DFT results

| formula | space group | system | functional | remark | result | experimental value |
|---|---|---|---|---|---|---|
| rock-salt calcium sulfide | Fm-3m | - | GW (G0W0 from PBE) | - | calculated bandgap 3.96 eV | band gap 4.4 eV (indirect) |
| cubic NiCl | Fm-3m | - | r2SCAN | - | ΔEf -0.18 eV per atom | - |
| tetragonal Sc2AlN3 | I4/mmm | - | PET-OMAD-S (machine-learned potential) | without LO-TO splitting | top zone-centre optical mode 727 1/cm | - |
| trigonal Ta2WCN2 | P3m1 | - | PBEsol | - | density 15.36 g/cm3; nearest-neighbor distance averaged over all atoms 2.190 Å; lattice parameter along the a axis 2.917 Å; c lattice constant 8.589 Å; ⟨dNN⟩ (Ta site, 6-fold coordination) 2.229 Å | - |
| VNbCN | Pmm2 | - | MACE-MPA-0 (machine-learned potential) | - | lowest optical-branch frequency at the BZ center (negative for an imaginary mode) 134.5 1/cm | - |
| tetragonal Cd2SSe | P-4m2 | [001] axis strained uniaxially by +2% | AM05 | - | mean atomic volume 26.7 A^3/atom | - |
| wurtzite zinc sulfide | - | at 2.5 GPa | PET-OMAD-S (machine-learned potential) | - | G_VRH 34.66 GPa; modulus of elasticity (Hill average) 91.85 GPa; C11 137.8 GPa; C12 70.13 GPa; C13 53.23 GPa; C33 159.1 GPa | ZnS (P63mc) at ambient pressure: shear modulus 33.3 GPa (single crystal), Young's modulus 87.3 GPa (single crystal), C11 122 GPa (single crystal, ultrasonic), C12 66.3 GPa, C33 140.8 GPa; ZnS (wurtzite (2H), P63mc) at ambient pressure: C13 45 GPa (single crystal, 298 K) |
| rutile SnO2 | P42/mnm | +1.5% biaxial strain in the (001) plane | PBEsol | - | polycrystalline longitudinal sound velocity 6.528 km s⁻¹; S-wave velocity of the polycrystalline material 3.584 km s⁻¹; θD^el 513.5 K | unstrained SnO2 (cassiterite, P42/mnm): transverse speed of sound 3.4 km/s (mean value for mineral); unstrained SnO2 (rutile, P42/mnm): longitudinal speed of sound 7.02 km/s, Debye temperature 563 K |
| rock-salt hafnium nitride | Fm-3m | [001] axis strained uniaxially by +1% | SevenNet-l3i5 (machine-learned potential) | - | lowest optical-branch frequency at the BZ center (negative for an imaginary mode) 410.5 1/cm | - |
| HfZr2N3 | P-3m1 | - | PBE | - | density of states N(E) averaged over approximately EF ± 0.2 eV 0.305 states/eV per atom | - |
| trigonal magnesium antimonide (Mg3Sb2) | P-3m1 | at 3 GPa | PBEsol | - | lattice parameter along the a axis 4.471 Å; c lattice constant 7.034 Å; density 4.315 g/cm3; nearest-neighbor distance averaged over all atoms 2.828 Å; minimum first-shell distance around Mg 2.781 Å; first-shell Mg bond distance (max.) 3.179 Å | Mg3Sb2 (La2O3 type, P-3m1) at ambient pressure: a = 4.582, c = 7.243 Å (alpha form); Mg3Sb2 (P-3m1) at ambient pressure: density 4.088 g/cm³ (298 K) |
| cubic TiMo | Pm-3m | - | LDA | - | K0 196 GPa | - |
| orthorhombic sodium nitrite (NaNO2) | Imm2 | applied [010]–[100] shear of +1.5% | r2SCAN | - | nearest-neighbor distance averaged over all atoms 1.555 Å; first-shell Na bond distance (max.) 2.549 Å | - |
| LiF | Fm-3m | - | PBE | - | polycrystalline longitudinal sound velocity 7.111 km s⁻¹; S-wave velocity of the polycrystalline material 4.269 km s⁻¹; θD^el 691.8 K | longitudinal speed of sound 7.144 km/s (rock salt, 295 K, adiabatic, Hill average from single-crystal constants, ultrasonic pulse), transverse speed of sound 4.29 km/s (298 K), Debye temperature 740 K (calorimetric, specific heat) |
| LiBC | P63/mmc | +1% uniaxial strain along [1-100] | PBEsol | - | polycrystalline longitudinal sound velocity 12.34 km s⁻¹; S-wave velocity of the polycrystalline material 7.870 km s⁻¹; θD^el 1311 K | - |
| rock-salt PbSe | Fm-3m | - | PET-OMAD-S (machine-learned potential) | - | mean atomic volume 28.4 A^3/atom | volume 28.71 Å³/atom (diffraction) |
| tetragonal GaAl2N2As | I-4m2 | - | PBEsol | without LO-TO splitting | top zone-centre optical mode 590 1/cm | - |
| NbCu | P63/mmc | - | PBEsol | without LO-TO splitting | top zone-centre optical mode 337 1/cm | - |
| tetragonal LaRu2Si2 | I4/mmm | - | PBEsol | - | lattice parameter along the a axis 4.198 Å; c lattice constant 9.846 Å; density 7.601 g/cm3; nearest-neighbor distance averaged over all atoms 2.545 Å | a = 4.22, c = 9.951 Å (diffraction) |
| CsCl-type TiRu | - | at 1.5 GPa | PBE | - | mean atomic volume 14.5 A^3/atom | TiRu (Pm-3m) at ambient pressure: volume 14.42 Å³/atom (diffraction) |
| trigonal MoVC | P3m1 | in the TaVC lattice | optB86b-vdW | - | density of states N(E) averaged over approximately EF ± 0.2 eV 0.546 states/eV per atom; average electron speed at the Fermi level 4.214 10⁵ m/s | - |
| potarite (PdHg) | P4/mmm | - | r2SCAN | - | θD^el 194.6 K | - |
| hexagonal rhenium diboride | - | at 4 GPa | PBE | - | density of states N(E) averaged over approximately EF ± 0.2 eV 0.213 states/eV per atom | - |
| tetragonal PbTiO3 | P4mm | at 4 GPa | PBE | - | mean atomic volume 12.7 A^3/atom | PbTiO3 (P4mm) at ambient pressure: volume 12.66 Å³/atom (90 K, diffraction) |
| Ti2Cd | I4/mmm | +0.8% biaxial strain in the (001) plane | PBEsol | - | c-axis resistivity–mean free path product 22.42 10⁻¹⁶ Ω m²; strain energy per atom 1.155 meV/atom; avg. in-plane stress (+ = tension) 1.198 GPa | - |
| tetragonal Pt2CuIn | P4/mmm | in the Pt2CuAl lattice | r2SCAN | without LO-TO splitting | top zone-centre optical mode 255 1/cm | - |
| D022 tantalum trialuminide | I4/mmm | - | PBEsol | - | K0 139 GPa | - |
| hexagonal CuRu3 | P-6m2 | - | PBEsol | - | θD^el 479.4 K | - |
| cubic Ni2AgSi | Fm-3m | - | PBEsol | - | density 8.650 g/cm3; nearest-neighbor distance averaged over all atoms 2.509 Å; lattice parameter along the a axis 5.794 Å; ⟨dNN⟩ (Si site, 8-fold coordination) 2.509 Å | - |
| orthorhombic TaMo | Cmmm | - | PBEsol | - | calculated bandgap 0.00 eV | - |
| ZrOS | P213 | - | mBJ | - | calculated lowest direct bandgap 3.775 eV | - |
| tetragonal GaBP2 | P-4m2 | - | LAK | - | lowest optical-branch frequency at the BZ center (negative for an imaginary mode) 207.6 1/cm | - |